formula & symmetry & case & theory & remark & result & lab value \\
\hline
thorium ruthenium silicide ThRu3Si2 & P6/mmm, No. 191 & - & r2SCAN & - & ρ 10.00 g/cc; energy relative to competing phases 56 meV/atom; cohesive energy 6.46 eV atom⁻¹; electronic DOS g(EF) 0.53 per eV per atom & - \\
ordered K1.5Na0.5MoO4 & C2/c, No. 15 & - & BSE on r²SCAN & - & O K-edge XLD 2.52 Mb; BSE depth of the lowest-energy O K-edge XAS peak below the CBM 3.8 eV & - \\
manganese zirconium oxide MnZrO3 & R-3, No. 148 & - & r²SCAN+U & - & ρ 5.23 g/cc; energy relative to competing phases 40 meV/atom & - \\
Ca3CuON2 & P4/mmm & - & r2SCAN & - & optical transmission window width above the lowest-energy plasmon 1.49 eV; bandwidth of hyperbolic dispersion 0.42 eV; chroma √(a*² + b*²) 16; CIELAB L* 44; red–green coordinate a* -5; b* (yellowness/blueness) -15 & - \\
Mg2CdSe3 & Cc & - & HSEsol, of the electrons alone, at long wavelengths & - & n_max − n_min 0.006; index of refraction 2.190 & - \\
Rb2GeBr2F4 & I4/mmm & - & optB86b-vdW & - & magnetic moment 0.00 Bohr magnetons per atom & - \\
zirconium cobalt germanide Zr4Co7Ge6 & Im-3m, No. 229 & - & r2SCAN & - & compression modulus 164 GPa & - \\
Sr-Pd-Sn compound SrPd2Sn4 & Cmcm, No. 63 & - & Meep, on r²SCAN+rVV10 & - & WGP ER (λ = 365 nm) 26.4 dB; optical transmission through the wire-grid polarizer (WGP) at 365 nm 67 % & - \\
Fe-Co compound FeCo6 & C2/m, No. 12 & - & r²SCAN, for the best-conducting or the mean polarisation & above a zero of ε1 at 2.07 eV that is too damped to count & lowest plasmon energy (best-conducting or mean polarization) 15.39 eV & - \\
copper gallium selenide & P-4m2, No. 115 & - & r2SCAN & - & κL along a at 300 K (BTE, r2SCAN) 10.20 W/mK; r2SCAN lattice thermal conductivity κL in the b direction at 300 K from the phonon Boltzmann equation 10.20 W/mK; κL along c at 300 K (r2SCAN-BTE) 7.79 W/mK; cutoff MFP giving half of the total lattice thermal conductivity at 300 K by the BTE with the r2SCAN meta-GGA 154.2 nm; r2SCAN-BTE orientationally averaged lattice thermal conductivity at 300 K in the isotopically pure limit 9.53 W/mK; 4ph scattering rate Γ_4ph normalised by the total rate for heat-carrying modes at 300 K (BTE with r2SCAN force constants) 13.6 % & - \\
titanium niobium carbide TiNb3C4 & R-3m, No. 166 & spin-orbit: if heavy & r2SCAN & - & r2SCAN electron-phonon resistivity at 300 K in the lowest-resistivity direction, including any SOC correction 25.60 micro-ohm cm; ratio of worst-direction to best-direction resistivity in r2SCAN, after any SOC correction 1.01; ρph(77 K) from Ziman's resistivity formula 2.69 micro-ohm cm; relative increase in electron-phonon resistivity with temperature at 300 K in r²SCAN (spin-orbit correction included, if any) 0.424 % per K; τ_Drude (300 K, r2SCAN, SOC-corrected where applicable) 4.9 fs; r²SCAN intraband plasma frequency with spin-orbit coupling correction, if any 6.24 eV & - \\
NiO6TeTi & P42nm, No. 102 & temperature: 300 & Boltzmann equation in r²SCAN+U & - & mean phonon Γ/ω at 300 K (r2SCAN+U BTE) 1.23 %; relative contribution of phonon coherences to the lattice thermal conductivity at 300 K (BTE, r2SCAN+U) 2.47 % & - \\
silver gallium telluride AgGa5Te8 & P-42m, No. 111 & - & r²SCAN+rVV10 & - & ρ 5.71 g/cc; energy relative to competing phases 6 meV/atom; cohesive energy 3.09 eV atom⁻¹ & - \\
Ag2CdS4Si & I-42m, No. 121 & - & r²SCANh & - & calculated minimum direct energy gap 2.22 eV; calculated Eg (with SOC) 2.06 eV; ρ 4.52 g/cc; energy relative to competing phases 15 meV/atom & Ag2CdS4Si (Pmn21): band gap = 2.56 eV (powder, diffuse reflectance) \\
Mg2Pd3In3 & R-3m & - & r2SCAN & - & ratio of the second-largest to the largest principal plasma energy 1; planar-surface αs 24 %; visible light transmittance of a film 10 nm thick 46 %; quasi-static Q_LSPR (−ε1/ε2) at 633 nm 2.03; reflectivity at 633 nm 82 %; polarization-dependent reflectance difference (633 nm) 11 points & - \\
barium terbium telluride BaTb2Te4 & Pnma, No. 62 & - & r2SCAN & 4f levels left out & calculated minimum direct energy gap 1.12 eV & - \\
YAsS & Pnma & - & r²SCAN+rVV10 & - & ΔHf -1.84 eV atom⁻¹ & - \\
ZrOS & P213 & - & r²SCAN+rVV10 & - & ρ 4.98 g/cc; energy relative to competing phases -46 meV/atom; cohesive energy 6.81 eV atom⁻¹ & density = 4.87 g/cm³ (cubic) \\
BS4Y5 & I4/m, No. 87 & - & r2SCAN & - & compression modulus 92 GPa & - \\
Ag2CdS3SeSi & Cm, No. 8 & - & TASK & - & calculated direct–fundamental bandgap difference (TASK) 0.14 eV & - \\
Sn & Fm-3m & - & Meep, on r²SCAN+rVV10 & - & dense L/S contrast of the mask 94.7 %; mask's best-focus shift between two pitches 20.1 nm & - \\
zirconium titanium indium nitride ZrTiInN & P-3m1, No. 164 & temperature: 300, mass of: In, mass: 300.0 & Boltzmann equation in the hybrid HSE06, with In's mass set to 300 & without scattering by electrons; metallic, and in good metals electrons carry most of the heat; the lattice part leaves out scattering by electrons, so may be too high & BTE-calculated LTC along the b axis at 300 K using the HSE06 hybrid functional with one element assigned a different mass 17.35 W/mK; HSE06 phonon thermal conductivity in the c direction at 300 K from the Boltzmann transport equation with the mass of one atomic species changed 8.26 W/mK & - \\
magnesium beryllium telluride MgBeTe2 & I-42d, No. 122 & - & DD-r²SCANH with spin-orbit coupling & - & calculated energy gap 3.05 eV & - \\
L10 NiPt & P4/mmm, No. 123 & (201) slab & r2SCAN & - & surface formation energy 2.01 J/m² & - \\